Computed values

Within vdW-DF3-opt2, spinel zinc cobaltite is found to have a cell parameter a of 8.090 Å. As measured, ZnCo2O4 (Fd-3m) has a = 8.06 Å (spinel). Within PBE+D3, ferrite (iron) is found to have an elastic stiffness coefficient c33 of 309 GPa, an elastic stiffness coefficient c44 of 123 GPa and an elastic stiffness coefficient c66 of 123 GPa. Measurements on it find a C44 of 116 GPa (α (ferrite), single crystal). hawleyite (cadmium sulfide) was studied in LDA, where its longitudinal sound velocity equals 4.29 km s⁻¹, its shear wave velocity equals 1.92 km s⁻¹ and its ΘD equals 221 K. In experiments on CdS (P63mc), the longitudinal speed of sound is 4.47 km/s and the Debye temperature is 210 K (300 K). In experiments on CdS (hexagonal, class 6mm, P63mc), the transverse speed of sound is 1800 m/s, or 1.8 km/s (piezoelectrically stiffened shear mode v4D). Within r²SCAN+D3, AlB2-type TiB2 (P6/mmm) is found to have a heat of formation of -1.15 eV per atom. Experimentally, it has a formation enthalpy of -314.9 kJ/mol (298 K, phase equilibria).